Simulation summary

Compound; Space group; System; Method; Remark; Result; lab value
missing oxygen atom in amorphous Ga-Zn oxide with an Ga-to-Zn atomic ratio of 1:1; -; average of all samples; HSE06 + transition-state theory with r²SCAN prefactors; "a learned potential made the glass; not checked against measurements"; "log10 of the defect's diffusivity in cm²/s (at 100 °C, Fermi level at the conduction band minimum, with trapping at charge 0) -28.1; log10 of the defect's diffusivity in cm²/s (at 200 °C, Fermi level at the conduction band minimum, with trapping at charge 0) -22.2; log10 of the defect's diffusivity in cm²/s (at 300 °C, Fermi level at the conduction band minimum, with trapping at charge 0) -18.4; log10 of the defect's diffusivity in cm²/s (at 400 °C, Fermi level at the conduction band minimum, with trapping at charge 0) -15.8"; -
free-standing (0001) film of 4 cation layers cut from layered hexagonal (P63/mmc) GaN; -; Miller indices referred to a 3.3 × 3.3 × 4.7 Å cell, clean surface; r²SCAN+rVV10; "not checked against measurements; the k-mesh can miss a band edge"; "electron affinity (from the bulk band edge, face with the higher vacuum level) 3.18 eV; electron affinity (from the bulk band edge, face with the lower vacuum level) 3.15 eV"; -
bixbyite In₂O₃; Ia3̄; Be substitutional on In (BeIn), C2 In site, q = -1, off-center Be after relaxation; DFT-r2SCAN; -; "distance from Be to O (the nearest O among the neighbors of Be and of its starting site) 1.60 Å; stretching force constant between Be and O (the nearest O among the neighbors of Be and of its starting site) 7.2 eV/Å²; distance from Be to O (the 2nd nearest O among the neighbors of Be and of its starting site) 1.62 Å; stretching force constant between Be and O (the 2nd nearest O among the neighbors of Be and of its starting site) 5.9 eV/Å²; distance from Be to O (the 3rd nearest O among the neighbors of Be and of its starting site) 1.66 Å; stretching force constant between Be and O (the 3rd nearest O among the neighbors of Be and of its starting site) 3.6 eV/Å²"; -
substitutional N at the O site in a-InGaZnO with In:Ga:Zn = 4:1:1; -; In–O bond distances of 2.08, 2.12 and 2.13 Å at this oxygen site before the defect is introduced; DFT-HSE06; "a learned potential made the glass; not checked against measurements, and a related check on crystals missed; a single hole may be bound too weakly; one site in one model"; effective correlation energy U 1.11 eV; -
TiN(111) bearing a full monolayer of O on the next N sites, one third of them capped with H, vs. amorphous SiO₂ at 4.1 OH/nm²; -; "initial uptake of tricarbonyl(trimethylenemethane)ruthenium after the inhibitor (dimethylamino)trimethylsilane (100 Pa; a layer with a one-molecule gap in each cell wherever it stays), P_prec = 10 Pa"; transition-state theory on r²SCAN+rVV10 (no better than guessing on published processes); "this method missed its lab check on sticking probabilities; first steps on ideal surfaces, not a film's selectivity; one patch of a glass that a learned potential made; the limits are for a further step that takes 1 s or no time; the reference surface relaxed to a lower form; the slab has a lower form; this approach missed its lab check on selectivity; uptake on SiO2 is rough; uptake on oxidised TiN is rough"; "lower limit of log10 of the uptake rate on oxidised TiN over that on SiO2 (250 °C) 2.5; upper limit of log10 of the uptake rate on oxidised TiN over that on SiO2 (250 °C) 4.3"; -
CCHC(O)CHC adsorbed on Rh(211); -; -; RPBE//rev-vdW-DF2; the same calculation in rev-vdW-DF2 missed its lab check; formation energy (against CH4(g), H2O(g) and H2(g)) 7.25 eV; -
3C-SiC (F-43m) with In on 1.56% of the C sites (7.6×10²⁰ cm⁻³); -; periodic array of neutral dopants, at the undoped r2SCAN lattice, no spin-orbit coupling; DFT-r2SCAN; not checked against measurements; "theoretical mean energy of the majority-spin In p level in the gap (above the valence band edge) 1.35 eV; theoretical bottom of the majority-spin In p level in the gap (above the valence band edge) 0.98 eV; theoretical top of the majority-spin In p level in the gap (above the valence band edge) 1.63 eV; filling of the majority-spin In p level in the gap 100 %; share on In of the majority-spin In p level in the gap 31 %"; -
3C-SiC; F4̄3m; B substitutional on C (BC), defect charge -1, concentration 1e20 cm⁻³, carrier-phonon scattering not included; r²SCAN + T-matrix and Boltzmann transport; "this method missed its lab check on dopants that give free carriers; the change in the bonds probably reaches beyond the atoms calculated"; "mean phonon-defect scattering rate from the mass change alone (2 THz) 0.00012 ns⁻¹; mean phonon-defect scattering rate from the mass change alone (3 THz) 0.00061 ns⁻¹; mean phonon-defect scattering rate from the mass change alone (4 THz) 0.0020 ns⁻¹; mean phonon-defect scattering rate from the mass change alone (6 THz) 0.011 ns⁻¹; mean phonon-defect scattering rate from the mass change alone (8 THz) 0.049 ns⁻¹; mean phonon-defect scattering rate from the mass change alone (12 THz) 0.079 ns⁻¹"; -
reaction Ti(N(CH3)2)4(g) + 2 SiH4(g) → TiSi2(s) + 4 CH3NCH2(g) + 6 H2(g); -; -; rev-vdW-DF2; this method missed its lab check, putting depositions too far uphill; "electronic reaction energy 4.54 eV; reaction free energy with each gas at 1 bar (200 °C) -0.55 eV; reaction free energy with each gas at 1 bar (300 °C) -1.44 eV; reaction free energy with each gas at 1 bar (400 °C) -2.35 eV"; -
CrSi2-type NbGe₂; -; r2SCAN-optimized geometry; DFT-PBEsol; -; mean Fermi velocity 4.03 ×10⁵ m/s; -
trimethylgallium (TMGa) on clean Ru(0001); -; non-dissociative adsorption, θ = 0.99 nm⁻²; r²SCAN+rVV10; at best metastable, as a reacted form is lower in r2SCAN+rVV10; "deformation energy of the surface 0.23 eV; deformation energy of the adsorbate 0.69 eV; interaction energy of the deformed adsorbate and surface -2.80 eV; nonlocal dispersion term of the adsorption energy -0.67 eV"; -
gas-phase reaction Si(allyl)(NMe2)3 → Si(NMe2)3 + allyl; -; -; ωB97M-V//PBE0-D3(BJ); not checked against measurements; "bond dissociation enthalpy at 298 K 329.3 kJ/mol; Gibbs energy of reaction at 298 K and 1 bar 271 kJ/mol; Gibbs energy of reaction at 500 K and 1 bar 230 kJ/mol; Gibbs energy of reaction at 700 K and 1 bar 190 kJ/mol"; -
InGaZnO₄ (amorphous, low density, 5.24 g/cm³); -; O atom (bonded to 2 In and 1 Zn at 1.95 to 2.19 Å), defect-free, melt-quenched sample 1; DFT-r2SCAN; "such values missed their lab check; a learned potential made the glass"; "quadrupole coupling C_Q of ¹⁷O 4.80 MHz; field-gradient asymmetry η 0.39"; -
gaseous MoCl4(NCMe); -; name: (acetonitrile)tetrachloromolybdenum; ωB97M-V//ωB97X-D3(BJ); -; ground-state spin multiplicity 3; -
gas-phase dissociation FeCpCl(CO)⁺ → FeCl(CO)⁺ + Cp; -; -; ωB97M-V//ωB97X-D3(BJ); not checked against measurements; dissociation energy at 0 K 2.99 eV; -
tantalum sulfide Ta₃S₂; Aem2; c < a < b setting; DFT-r2SCAN; -; "lattice constant a 7.498 Å; lattice constant b 17.328 Å; lattice constant c 5.645 Å"; a = 7.478, b = 17.222, c = 5.605 Å (diffraction, on the paper's own axes)